Computed values

Zn6SSe5 (R3) / PBE0 / calculated direct band gap 3.313 eV
Al3InP4 (Pm), pressure: 0.5 GPa / DFT-PBEsol / hole conductivity effective mass (directional harmonic mean) 0.371 m₀
rock-salt BaO (Fm-3m) / DFT-PBEsol / average volume per atom 21.2 Å^3/atom
1T-SnSe2, pressure: 2 GPa / DFT (LDA) / average volume per atom 23.3 Å^3/atom [measured: SnSe2 (P-3m1) at ambient pressure: volume = 25.64 Å³/atom (diffraction)]
PbCdTe2 (P-4m2), using the CdHgTe2 cell parameters / DFT-PBEsol / calculated electronic band gap 0.21 eV
Zn2AgPt2Gd (Imm2), under biaxial strain of +2.4% in the (001) plane / DFT-PBE / maximum first-shell bond length around zinc 3.320 Å / perpendicular strain ε⊥ along the (001) normal -2.289 %
ZnMg2O3 (C2/m), under biaxial strain of -3% in the (001) plane / DFT-PBEsol / maximum first-shell bond length around zinc 2.189 Å / perpendicular strain ε⊥ along the (001) normal 2.300 %
FeAgLiO2 (C2/c) / DFT-r2SCAN / magnetic moment 0.00 μB/atom
MoSi2-type AlAu2, pressure: 8 GPa / DFT-PBEsol / calculated electronic band gap 0.00 eV [measured: AlAu2 (phase not stated) at ambient pressure: band gap = 0 eV (metallic, no gap)]
Li3Mg (P63/mmc) / PET-OMat-S (machine-learned potential) / lowest optical-branch frequency at the BZ center (negative for an imaginary mode) 72.37 cm^-1
TiSnS2Se2 (P3m1) / HSEsol / calculated direct band gap 0.996 eV
Zn4CdS5 (R3m), under biaxial strain of +2.4% in the (0001) plane / DFT-r2SCAN / strain energy per atom 9.458 meV per atom / average of the two in-plane principal stresses (tension taken as positive) 3.074 GPa
Mg3PbSe2Te2 (Cm) / HSE06@PBE / calculated electronic band gap 2.27 eV
CSi7 (Pm), -3% uniaxial deformation along [100] / Tersoff (force field) / average volume per atom 16.7 Å^3/atom
HfSi3O8 (C2/m), using the GeSi3O8 cell parameters / DFT (LDA) / nearest-neighbor distance averaged over all atoms 1.752 Å / ⟨d⟩ from the Hf site to its 6 NNs 1.968 Å
InOCl, ultrathin sheet, both in-plane lattice constants changed by -1.2% / optB88-vdW / lowest optical-branch frequency at the BZ center (negative for an imaginary mode) 64.01 cm^-1
PbSi7C4 (P3m1) / rev-vdW-DF2 / ΔEf 0.14 eV/atom
orthorhombic SnAg3, +1.5% uniaxial deformation along [100] / PET-OMat-S (machine-learned potential) / strain energy per atom 0.653 meV per atom / uniaxial stress (tension positive) 0.702 GPa
Al2CuNi (P3m1) / DFT-PBEsol / ρλ perpendicular to the c-axis 9.876 10⁻¹⁶ Ω m² / ρ0 × λ (∥ c) 8.837 10⁻¹⁶ Ω m²
Ge7Si5 (Cm) / SevenNet-0 (machine-learned potential) / average volume per atom 22.1 Å^3/atom
SnGeS2Se2, ultrathin sheet / HSE06@PBE / EA 5.42 eV
AlTc2 (I4/mmm), -0.75% uniaxial deformation along [001] / DFT-PBEsol / average volume per atom 13.7 Å^3/atom
CdHgSSe (R3m), at 2 GPa / DFT-PBE / average volume per atom 27.6 Å^3/atom
PbCsBr3 (Amm2) / DFT-PBEsol / calculated direct band gap 1.639 eV
Ga4SeS3 (P3m1) / r²SCAN+D3(BJ) / average electron effective mass 0.54 m₀
BaAl2ZrO6 (I-42m) / DFT-PBEsol / ΔEf -3.05 eV/atom
β-Sn (I41/amd) / DFT-PBE / electronic DOS in a window of about ±0.2 eV centered on the Fermi energy 0.505 states/eV per atom / Fermi-surface average of vF 12.31 10⁵ m/s / Drude ħω_p (rms average over x, y and z) 8.845 eV / Drude plasma frequency for light polarized in the basal plane 9.150 eV / ħω_p,c 8.201 eV / (ρλ)_avg over directions 8.512 10⁻¹⁶ Ω m²
PdRh (P4/mmm), -2.4% uniaxial deformation along [110] / DFT-PBE / average volume per atom 14.7 Å^3/atom
TiZrBa2O6 (Fm-3m), under biaxial strain of +1.5% in the (001) plane / GW (G0W0 from PBE) / calculated direct band gap 3.653 eV
Ta3HfSe5O3 (Pmm2) / DFT-r2SCAN (remark: doubtful: it includes the strain energy of another functional's geometry) / ΔEf -1.59 eV/atom
CdPbSSe (R3m), under biaxial strain of -1.5% in the (0001) plane / LDA (VWN) / calculated direct band gap 1.277 eV
CsCl-type RhY / DFT-PBEsol (remark: without LO-TO splitting) / highest-frequency Γ mode without LO–TO splitting 146 cm^-1